First-principles data

ReF6 (I4/m) / r²SCAN / formation energy per atom: -2.33 eV/atom
Hf3GeN (Cmcm) / r²SCAN / net magnetic moment μ: 0.00 μ_B/atom
Be2Li2GeO5 (Pna21) / r2SCANh / net magnetic moment μ: 0.00 μ_B/atom
KF3 (I41/amd) / HSE06 / computed smallest valence-to-conduction band separation at the same k-point: 4.49 eV
defect chalcopyrite manganese gallium selenide / r²SCAN / max. atomic moment: 4.30 μB / saturation magnetisation μ_0M_s: 0.00 T / energy change from FM to the most stable non-FM ordering: -8 meV per magnetic atom [measured: ordered moment 4.8 μB (for Mn, neutron powder diffraction at 4.2 and 3 K)]
NbZr2Mg2 (I4/mmm) / r²SCAN / formation energy per atom: 0.05 eV/atom
In4MnCdS8 (R3m), double counting: following, kelvin: 600 / PBEsol+DMFT at 600 K, paramagnetic / DMFT band gap in the paramagnetic phase: 0.5 eV / largest long-lived local moment of the paramagnet along a single axis from dynamical mean-field theory: 4.7 μB / largest single-axis instantaneous local moment from dynamical mean-field theory: 4.77 μB
RuSrP (P213) / PBE / computed band-gap energy: 0.00 eV
ZrYLiO4 (Pmc21) / r²SCAN / average volume per atom: 13.1 A^3/atom
Li4LaMg4Al4 (I4/mmm) / PBE / average volume per atom: 20.0 A^3/atom
AlLiRb2F6 (Fm-3m) / PBE / ρ_calc: 3.80 g/cc / E_hull (compound itself excluded from the hull): 17 meV atom⁻¹ / E_coh per atom: 4.51 eV/atom
VBaNaS4 (I-4) / PBE / average volume per atom: 27.5 A^3/atom
AuRbTe (P63/mmc) / PBE / average volume per atom: 35.2 A^3/atom [measured: volume 32.81 Å³/atom (diffraction)]
NpLuN2 (P4/nmm) / r²SCAN / average volume per atom: 14.3 A^3/atom
La2ZnSb4 (P-4m2) / r²SCAN / compression modulus: 59 GPa
YCdGa (P63mc) / r²SCAN / compression modulus: 72 GPa
LiAsTeS (C2) / r2SCAN+D4 / formation energy per atom: -0.58 eV/atom
MnCu3SeS3 (R3m) / r2SCAN+rVV10 / max. atomic moment: 2.46 μB / saturation magnetisation μ_0M_s: 0.00 T / energy change from FM to the most stable non-FM ordering: -4 meV per magnetic atom
double perovskite YBa2SbO6 / r²SCAN / ρ_calc: 6.44 g/cc / E_hull (compound itself excluded from the hull): -110 meV atom⁻¹ / E_coh per atom: 5.73 eV/atom
TcNaCl6 (R-3) / r2SCAN+rVV10 / average volume per atom: 23.6 A^3/atom
Rb2Na3N15 (P-1) / r²SCAN / E_hull (compound itself excluded from the hull): 19 meV atom⁻¹
UO2 (uranium dioxide) (Cmce) / HSE06 / computed smallest valence-to-conduction band separation at the same k-point: 2.79 eV / ρ_calc: 11.04 g/cc [measured: UO2 (Fm-3m): band gap 1.87 eV (approximate value); UO2 (fcc, Fm-3m): density 10.96 g/cm³ (crystal density)]
CsInBr4 (I41/a) / r2SCAN+rVV10 / formation energy per atom: -1.37 eV/atom
CeBC8 (C2/m) / PBE / average volume per atom: 11.3 A^3/atom